Calculations on InAlTe3 (Cc) with r2SCAN yield a volume of 35.1 Å³/atom.
Calculations on LiCaP (Pnma) with r2SCAN+U yield a volume of 19.0 Å³/atom.
Calculations on lithium niobite (LiNbO2) (P6_3/mmc) with r2SCAN yield a volume of 9.5 Å³/atom. Experimentally, LiNbO2 (P63/mmc) has a volume of 9.66 Å³/atom (diffraction).
Calculations on Bi8Te3 (R-3m) with HSE06 yield a volume of 34.9 Å³/atom.
Calculations on CaMgO2 (R-3m) with r2SCAN+U yield a volume of 11.5 Å³/atom.
Calculations on Al7BN8 (Cm) with r2SCAN yield a volume of 9.8 Å³/atom.
With HSE06, we obtain for CaBeSi2As4 (I-4) a volume of 22.9 Å³/atom.
With r2SCAN, we obtain for Sc4S (R-3m) a volume of 22.8 Å³/atom.
Calculations on ZrSnO4 (P2/c) with r2SCAN yield a volume of 12.2 Å³/atom.
Calculations on Nd3AgSiS7 (P6_3) with r2SCAN yield a volume of 22.1 Å³/atom.
Calculations on Na2NbF6 (P4_2/mnm) with r2SCAN yield a volume of 14.3 Å³/atom. As measured, it has a volume of 14.51 Å³/atom (diffraction).
Calculations on PuVSi3 (P6_3/mmc) with r2SCAN yield a volume of 16.6 Å³/atom.